First-principles data

At the r2SCAN meta-GGA level, Cu₂SiSTeSe (P2₁) shows a computed smallest direct gap of 1.012 eV.

According to WC, Au₂HPS₄ (P1) has a volume of 21 Å³ per atom.

According to r2SCAN meta-GGA, Ag₆TeS₆ (R3̄m) has a volume of 21 Å³ per atom.

According to r2SCAN meta-GGA, Al₂In₃N₂P₃ (R3m) (+2.4% uniaxial strain along [1-100], other dimensions held) has an energy relative to the unstrained cell of 5.287 meV/atom and a uniaxial stress, positive in tension of 3.683 GPa.

At the SevenNet-l3i5 (machine-learned potential) level, Al₂Ga₃N₂P₃ (R3m) shows a shear modulus (Hill average) of 33.89 GPa, a Young's modulus (Hill average) of 89.89 GPa, an elastic constant C11 of 139.9 GPa, an elastic constant C12 of 73.62 GPa, an elastic constant C13 of 47.62 GPa and an elastic constant C33 of 157.7 GPa.

At the MACE-MPA-0 (machine-learned potential) level, CaTiIr2 (P4/mmm) shows an elastic constant C44 of 42.82 GPa, a Poisson's ratio (Hill average) of 0.337, a longitudinal speed of sound in a polycrystal of 4.353 km/s, a transverse speed of sound in a polycrystal of 2.159 km/s and an elastic Debye temperature of 277.3 K.

According to CAM-B3LYP+SOC, Ca₃BaO₄ (P4/mmm) has a computed smallest direct gap of 6.410 eV, a shear modulus (Hill average) of 58.87 GPa, a Young's modulus (Hill average) of 146.6 GPa, an elastic constant C11 of 178.3 GPa, an elastic constant C12 of 58.08 GPa and an elastic constant C13 of 54.98 GPa.

According to r2SCAN+D3(BJ), Zr2SiAsTe2 (P-4m2) (on the lattice of Zr2GeAsTe2) has a density of states within about 0.2 eV of the Fermi level of 0.279 states/eV per atom.

At the r2SCAN meta-GGA level, PtS (platinous sulfide) (P4₂/m) (-3% uniaxial strain along [110]) shows an energy relative to the unstrained cell of 7.717 meV/atom and a uniaxial stress, positive in tension of -4.721 GPa.

At the r2SCAN meta-GGA level, B₂PSb (R3m) (+0.5% uniaxial strain along [0001]) shows a mean transverse strain of -0.057 %.

According to AM05, Pt₃Mg₂Si (R3̄m) has a density of states within about 0.2 eV of the Fermi level of 0.257 states/eV per atom.

At the r2SCAN+D3(BJ) level, SbS₂ (C2/m) (+0.5% biaxial strain in the (001) plane) shows a lowest optical phonon at the zone centre (negative if imaginary) of 35.24 cm⁻¹.

According to rev-vdW-DF2, NiLaGe₃ (I4mm) has a density of states within about 0.2 eV of the Fermi level of 0.252 states/eV per atom.

At the DFT (PBEsol) level, GaN (R3m) (remark: without LO-TO splitting) shows a highest zone-center phonon frequency of 703 cm⁻¹. When GaN (F-43m) is measured, the highest zone-centre phonon is 552 cm⁻¹.

At the DFT (PBEsol) level, Mo₃Nb₂Ti (Cmmm) shows a longitudinal speed of sound in a polycrystal of 5.931 km/s, a transverse speed of sound in a polycrystal of 2.899 km/s and an elastic Debye temperature of 384.9 K.

According to TASK, Zn₃CdBe₂Se₆ (P3m1) has a mean electron effective mass of 0.20 electron masses.